We ran PBE0 on La2SbF2Cl (P4mm) and found that its computed band-gap energy is 1.39 eV. We ran r²SCAN on a sheet of PbSe (lead selenide) (two layers, parallel, Pb over Se) and found that its computed band-gap energy is 0.69 eV. We ran B3PW91 on ordered SnS0.25Se0.25Te0.5 (Pm, monoclinic) and found that its computed band-gap energy is 1.23 eV. We ran MS2 on PdIr (P-6m2) (3 + 3 superlattice) and found that its computed band-gap energy is 0.00 eV. When a sheet of GaSSbSe2 (two layers, turned 180°, Se over S) is calculated with LDA, the computed band-gap energy is 0.40 eV. We ran HSE06@PBE on alpha-CsI3Sn and found that its computed band-gap energy is 0.96 eV. We ran WC on BiFTe (P6_3mc, hexagonal) and found that its computed band-gap energy is 1.18 eV. We ran r²SCAN on ScGaInN3 (scandium gallium indium nitride) (Pm, monoclinic) (1 + 1 superlattice) and found that its computed band-gap energy is 1.42 eV. When ordered YTa0.5Nb0.5O4 (P-1, triclinic) (2 + 2 superlattice) is calculated with HSE06@PBE (remark: doubtful: differences from other cells or methods may come from unequal k-meshes, smearings or other settings), the computed band-gap energy is 5.56 eV. We ran PBEsol+D3(BJ) on NaAgSe (sodium silver selenide) (P4/nmm, tetragonal) (1 + 1 superlattice) and found that its computed band-gap energy is 0.21 eV. We ran HSE06 on ZnGeAsP (P-4) (2 + 2 superlattice) and found that its computed band-gap energy is 1.69 eV. When a sheet of ordered In0.5Ga0.5S (two layers, turned 180°, S over In) is calculated with HSE06@PBE, the computed band-gap energy is 2.19 eV. When a sheet of BiSbTe3 is calculated with LDA, the computed band-gap energy is 0.75 eV. When Be4CuMg (F-43m) is calculated with SCAN, the computed band-gap energy is 0.00 eV. We ran HSE06@PBE on AsI2S2Sb (P2_1/m, monoclinic) (2 + 2 superlattice) and found that its computed band-gap energy is 1.58 eV. We ran GGA-PBEsol on AsIn6N2P2Sb (P3m1, trigonal) (1 + 1 superlattice) and found that its computed band-gap energy is 0.00 eV. When a sheet of PtSeTe (two layers, parallel, Te over Te) is calculated with HSEsol, the computed band-gap energy is 0.00 eV. We ran revPBE on CoNiSi4 (P4/mmm) and found that its computed band-gap energy is 0.00 eV. When CuNbO3 (R-3c) is calculated with GGA-PBEsol, the computed band-gap energy is 0.24 eV. Experimentally, CuNbO3 (C2/m) has a band gap of 1.89 eV (powder, diffuse reflectance). We ran rVV10 on La2Y2SbBi3 (P4/mmm) (1 + 1 superlattice) and found that its computed band-gap energy is 0.00 eV. We ran HSEsol on La2ScAlO6 (P4/mmm) (1 + 1 superlattice) and found that its computed band-gap energy is 4.25 eV. When intermetallic MnCoPtNi (P4/mmm, tetragonal) is calculated with GGA-PBEsol, the computed band-gap energy is 0.00 eV. We ran HSE06@PBE on a sheet of SnS2 (tin sulfide) (two layers, turned 180°, S over Sn) and found that its computed band-gap energy is 2.22 eV. We ran HSE06 on a sheet of PtSe2 (two layers, parallel, Se over Se) and found that its computed band-gap energy is 1.38 eV.